Computed values

| Crystal | Symmetry | Case | measured | Method | Result |
|---|---|---|---|---|---|
| Nb3B2H3 | Pmmn, #59 | - | - | r2SCAN | magnetic moment 0.00 μB per atom |
| PaRuAs2 | P4/nmm, #129 | - | - | r2SCAN | volume 19.1 Å³ per atom |
| sodium aluminum tetrafluoride | Cmcm, #63 | - | volume 11.86 Å³/atom (293 K, diffraction) | r²SCAN+rVV10 | volume 11.7 Å³ per atom |
| YFeN2 | I-42d, #122 | - | - | r²SCAN+rVV10 | formation energy -0.89 eV per atom |
| KDyS2 | R-3m, #166 | - | - | r²SCAN+rVV10 | density 4.35 g/cm³; energy above competing phases -208 meV/atom |
| potassium hexafluorovanadate(V) | R-3m, #166 | - | - | PBE | volume 15.8 Å³ per atom |
| Rb2LiAlF6 | P-3m1, #164 | - | - | r²SCAN0 | volume 14.4 Å³ per atom |
| Ba3ThSe7 | Imm2, #44 | - | - | r²SCAN+rVV10 | density 5.73 g/cm³; energy above competing phases -8 meV/atom; cohesive energy 4.82 eV/atom |
| Ti2O | I41/amd | - | Ti2O (hexagonal, P-3m1): density 5 g/cm³ (X-ray density) | r2SCAN | density 5.05 g/cm³; cohesive energy 5.96 eV/atom; states at Fermi level 0.53 per eV per atom |
| Mg4NiS5 | P-3m1, #164 | - | - | r2SCAN | formation energy -1.40 eV per atom |
| Zr3In | Pm-3m | - | volume 22.18 Å³/atom (diffraction) | a learned potential, at 300 K with vibrations, on a structure that the potential relaxed and DFT didn't | volume at 300 K with vibrations by a learned potential 21.99 Å³ per atom |
| lithium calcium hexafluoroaluminate | P312, #149 | - | LiCaAlF6 (P-31c): band gap 12.65 eV (single crystal, synchrotron VUV reflection and luminescence excitation spectra) | HSE06 | calculated least direct gap 10.33 eV |
| rock-salt ScP | Fm-3m | - | formation enthalpy -343 kJ/mol (298 K, Knudsen effusion at 1767-2209 K) | PBE | formation energy -1.52 eV per atom |
| ThMnSbN | P4/nmm | - | - | r²SCAN+rVV10, at 300 K with vibrations | volume at 300 K with vibrations by r2SCAN 21.16 Å³ per atom |
| KTa2O4Cl2F | I4/mmm, #139 | - | - | r²SCAN+rVV10 | magnetic moment 0.00 μB per atom |
| YTiSi | P4/nmm, #129 | ISPIN = 1 | - | r²SCAN+D4 | density 4.46 g/cm³; states at Fermi level 0.97 per eV per atom |
| Li2EuBe2Ge2 | R-3m, #166 | - | - | r²SCAN+rVV10 | formation energy -0.36 eV per atom |
| Sr9P5N12 | C2/m, #12 | - | - | HSE06 | calculated least direct gap 1.87 eV; density 4.53 g/cm³; energy above competing phases 29 meV/atom |
| CsHg2F3 | P4/mmm, #123 | - | - | r2SCAN | magnetic moment 0.00 μB per atom |
| Sr3Cr2W2O12 | R3m, #160 | - | - | r2SCAN | formation energy -2.77 eV per atom |
| RbBaNb2S6 | P-3m1 | - | - | r2SCAN | volume 24.8 Å³ per atom |
| stannite-type Cu2ZnSiTe4 | - | - | band gap 1.47 eV (stannite, 300 K, direct) | HSE06 | calculated least direct gap 1.11 eV |
| Lu3NiOs5 | P-3m1, #164 | - | - | PBE | magnetic moment 0.00 μB per atom |
| Na2Pt | I4/mcm, #140 | - | - | PBE | volume 23.6 Å³ per atom |